Simulation summary

crystal & space group & case & functional & remark & result & experimental value \\
\hline
tetragonal intermetallic WPt3 & I4/mmm & (001) plane strained biaxially by -1.5% & PBE & - & density of states within about 0.2 eV of the Fermi level 0.646 states/eV per atom; mean Fermi velocity 4.664 10⁵ m/s; energy relative to the unstrained cell 7.901 meV/atom; mean in-plane stress, positive in tension -5.887 GPa & - \\
orthorhombic ZrSi2O6 & C222 & (001) plane strained biaxially by +4.5% & PBE & - & mean electron mass 0.76 m_e & - \\
ScSbSeTe2 & - & ultrathin sheet & PBEsol & doubtful & electron affinity 4.9 eV & - \\
rhombohedral NaAuC2N2 & R-3 & (0001) plane strained biaxially by +0.5% & SevenNet-l3i5 (machine-learned potential) & - & energy relative to the unstrained cell 0.067 meV/atom; mean in-plane stress, positive in tension 0.117 GPa & - \\
BaSrZrPbO6 & Pmmm & - & LDA & doubtful & hole mass (harmonic mean over directions) 1.129 m_e & - \\
trigonal magnesium zinc oxide (MgZnO2) & P3m1 & - & PBE & - & hole mass (harmonic mean over directions) 1.049 m_e & - \\
cubic intermetallic ReZn & Pm-3m & at the lattice parameters of MnZn & rSCAN & - & density of states within about 0.2 eV of the Fermi level 0.900 states/eV per atom; mean Fermi velocity 5.524 10⁵ m/s & - \\
periclase (magnesium monoxide) & - & +3% biaxial (111) strain at constant perpendicular cell length & LDA & - & static permittivity 12 & unstrained MgO (Fm-3m): static permittivity = 9.65 (298 K, dielectric measurement) \\
zincblende indium monophosphide & - & - & PBE0 & - & calculated smallest direct gap 1.813 eV & band gap = 1.35 eV (cubic (-43m)) \\
BaSrZr2O6 & P4/mmm & - & SevenNet-l3i5 (machine-learned potential) & - & shear modulus (Hill average) 85.84 GPa; Young's modulus (Hill average) 216.5 GPa; elastic constant C11 301.2 GPa; elastic constant C12 76.91 GPa; elastic constant C13 75.06 GPa; elastic constant C33 301.5 GPa & - \\
rocksalt mercury(II) telluride & Fm-3m & - & PBEsol & - & volume 27 Å³/atom & HgTe (F-43m): volume = 33.85 Å³/atom (diffraction) \\
rhombohedral BiSb3S6 & R3m & - & LDA & - & volume 23 Å³/atom & - \\
niggliite (PtSn) & - & - & PBE & - & lowest optical phonon at the zone centre (negative if imaginary) 69.90 cm⁻¹ & - \\
LuPt5 & P6/mmm & - & PBEsol & - & density of states within about 0.2 eV of the Fermi level 0.731 states/eV per atom & - \\
Ta2NbWO8 & C2/m & -1.2% biaxial strain in the (001) plane & PBE & - & density of states within about 0.4 eV of the Fermi level 0.434 states/eV per atom; energy relative to the unstrained cell 3.124 meV/atom; mean in-plane stress, positive in tension -3.482 GPa & - \\
TiZrN2 & P4/mmm & at 4 GPa & PBE & - & change in volume -1.506 % & - \\